Measurements on AlAs (F-43m) find a band gap of 2.16 eV. We ran DD-RSH-CAM with spin-orbit coupling on AlAs and found that its calculated band gap is 2.1 eV.

When alpha-AgVO3 (C2/c) is calculated with hybrid DFT (HSE06), the calculated band gap is 3.1 eV.

When Bi2SnTe4 (R-3m) is calculated with hybrid DFT (HSE06) (remark: without spin-orbit coupling), the calculated band gap is 0.8 eV.

We ran hybrid DFT (HSE06) on Mo7O48RuSc16 (No. 69) and found that its calculated band gap is 1.3 eV.

We ran DFT (r2SCAN) on Sc3CP (Cmcm) and found that its calculated band gap is 0.0 eV.

We ran r2SCANh on AlBi8In7O24 (No. 1) and found that its calculated band gap is 4.1 eV.

When CdMg2Se3 (No. 36) is calculated with DD-RSH-CAM with spin-orbit coupling, the calculated band gap is 3.6 eV.

When GaLiSe2 (Pna21) is measured, the band gap is 3.66 eV (at 80 K, from the optical absorption edge, on a single crystal). We ran G0W0 with spin-orbit coupling on GaLiSe2 (No. 33) and found that its calculated band gap is 3.7 eV.

We ran hybrid DFT (HSE06) on AsGePZn (No. 9) and found that its calculated band gap is 1.6 eV.

When TbGaI (P-3m1) is calculated with optB86b-vdW (remark: 4f levels left out), the calculated band gap is 0.0 eV.

When Bi7Cl40K16Tl (No. 8) is calculated with HSEsol, the calculated band gap is 3.0 eV.

We ran hybrid DFT (HSE06) on C36Si35W (No. 156) and found that its calculated band gap is 1.6 eV.